Simulation summary

| crystal | symmetry | functional | remark | K/μ | longitudinal sound velocity [km/s] | transverse acoustic velocity [km/s] | average sound velocity [km/s] | Debye temperature (ΘD) [K] | lower limit of lattice thermal conductivity [W/(m K)] | experiment |
|---|---|---|---|---|---|---|---|---|---|---|
| YMg11Al | C2/m | DFT (r2SCAN) | metallic, and in good metals electrons carry most of the heat | 1.32 | 6.43 | 3.95 | 4.36 | 458 | 0.99 | - |
| La2NSeF | C2/m | DFT (r2SCAN) | - | 2.09 | 4.21 | 2.27 | 2.54 | 269 | 0.62 | - |
| Y6Zn5In | Immm | DFT (r2SCAN) | metallic, and in good metals electrons carry most of the heat | 1.67 | 4.49 | 2.59 | 2.87 | 299 | 0.66 | - |
| Ag2ZnF8 | P4/mcc | DFT (r2SCAN) | - | 1.77 | 3.93 | 2.23 | 2.48 | 311 | 0.83 | - |
| AgCu2MgO2(SeO4)2 | P1 | DFT (r2SCAN) | - | 2.53 | 4.17 | 2.12 | 2.38 | 299 | 0.83 | - |
| CaLaGe | P-62m | DFT (r2SCAN) | metallic, and in good metals electrons carry most of the heat | 1.52 | 4.35 | 2.57 | 2.85 | 276 | 0.56 | - |
| copper(II) tantalate | P-1 | DFT (r2SCAN) | - | 1.95 | 4.97 | 2.74 | 3.05 | 393 | 1.1 | - |
| YCo2RuC | P4/mmm | DFT (r2SCAN) | metallic, and in good metals electrons carry most of the heat | 1.92 | 5.93 | 3.29 | 3.66 | 465 | 1.3 | - |
| BaPdCu2Ga4 | R-3m | DFT (r2SCAN) | metallic, and in good metals electrons carry most of the heat | 2.23 | 4.05 | 2.14 | 2.40 | 268 | 0.65 | - |
| W5RuIr4 | P4/mmm | DFT (r2SCAN) | metallic, and in good metals electrons carry most of the heat | 1.83 | 5.53 | 3.11 | 3.46 | 419 | 1.1 | - |
| C2H6N4O | P21/c | r2SCAN+rVV10 | - | 2.39 | 4.48 | 2.32 | 2.60 | 377 | 1.2 | - |
| MnRhZn4 | Immm | DFT (r2SCAN) | metallic, and in good metals electrons carry most of the heat | 1.80 | 5.22 | 2.95 | 3.28 | 408 | 1.1 | - |
| C14H14N8NiO2 | P2_1/c | r2SCAN+rVV10 | - | 1.89 | 4.00 | 2.22 | 2.48 | 349 | 1.1 | - |
| C10H12CdN10O4S2 | P2_1/c | r2SCAN+rVV10 | - | 2.27 | 3.87 | 2.04 | 2.28 | 304 | 0.89 | - |
| NiTi2O5 | Cmcm | r2SCAN+U | - | 2.48 | 8.15 | 4.17 | 4.67 | 619 | 1.8 | - |
| YMg15 | P-6m2 | DFT (r2SCAN) | metallic, and in good metals electrons carry most of the heat | 2.01 | 5.73 | 3.13 | 3.49 | 363 | 0.81 | - |
| La2Zn3Si | Fmmm | DFT (r2SCAN) | metallic, and in good metals electrons carry most of the heat | 1.73 | 4.44 | 2.54 | 2.82 | 296 | 0.66 | - |
| Nb4Cr2Si5 | Ibam | DFT (r2SCAN) | metallic, and in good metals electrons carry most of the heat | 1.47 | 7.17 | 4.28 | 4.74 | 579 | 1.5 | - |
| Pd3Pt2Cu6 | R-3m | DFT (r2SCAN) | metallic, and in good metals electrons carry most of the heat | 2.70 | 4.78 | 2.38 | 2.67 | 336 | 0.94 | - |
| ZnBeS2 | R3m | DFT (r2SCAN) | - | 1.84 | 6.62 | 3.72 | 4.14 | 479 | 1.2 | - |
| ZrTiRh4Zn2 | P4/mmm | DFT (r2SCAN) | metallic, and in good metals electrons carry most of the heat | 2.43 | 5.66 | 2.92 | 3.27 | 398 | 1.1 | - |
| Ca2Ir2InGe3 | Cm | DFT (r2SCAN) | metallic, and in good metals electrons carry most of the heat | 1.91 | 3.98 | 2.21 | 2.46 | 271 | 0.64 | - |
| Bi3Te2Se | P-3m1 | r2SCAN+rVV10 | metallic, and in good metals electrons carry most of the heat | 1.73 | 2.69 | 1.53 | 1.71 | 158 | 0.31 | - |
| CaZr4O9 | C2/m | DFT (r2SCAN) | - | 2.64 | 6.66 | 3.34 | 3.75 | 482 | 1.4 | - |
| Sc5Ni2 | C2/c | DFT (r2SCAN) | metallic, and in good metals electrons carry most of the heat | 3.14 | 5.14 | 2.43 | 2.74 | 300 | 0.75 | - |
| YSeS | P21/c | DFT (r2SCAN) | - | 1.80 | 5.14 | 2.90 | 3.23 | 345 | 0.78 | - |
| La4IrPtAu2 | P2/m | DFT (r2SCAN) | metallic, and in good metals electrons carry most of the heat | 2.56 | 3.22 | 1.63 | 1.83 | 179 | 0.39 | - |
| silver antimony telluride | P4/mmm | r2SCAN+rVV10 | metallic, and in good metals electrons carry most of the heat | 2.61 | 3.54 | 1.78 | 2.00 | 196 | 0.43 | AgSbTe2 (alloy, Fm-3m): longitudinal speed of sound 2.758 km/s (97% dense, ultrasonic pulse-echo), transverse speed of sound 1.629 km/s (97% dense, ultrasonic pulse-echo), mean speed of sound 1.804 km/s (97% dense, Debye average of ultrasonic longitudinal and transverse speeds) |
| Ti2InSn | P4/mmm | DFT (r2SCAN) | metallic, and in good metals electrons carry most of the heat | 1.65 | 4.85 | 2.80 | 3.11 | 345 | 0.81 | - |
| WRh2Zn | P4/mmm | DFT (r2SCAN) | metallic, and in good metals electrons carry most of the heat | 2.00 | 5.45 | 2.99 | 3.33 | 411 | 1.1 | - |
| CuIn4SnS8 | R3m | DFT (r2SCAN) | metallic, and in good metals electrons carry most of the heat | 2.87 | 4.69 | 2.29 | 2.57 | 272 | 0.65 | - |
| HfSbSe4 | C2/m | r2SCAN+rVV10 | metallic, and in good metals electrons carry most of the heat | 1.64 | 2.98 | 1.73 | 1.92 | 192 | 0.41 | - |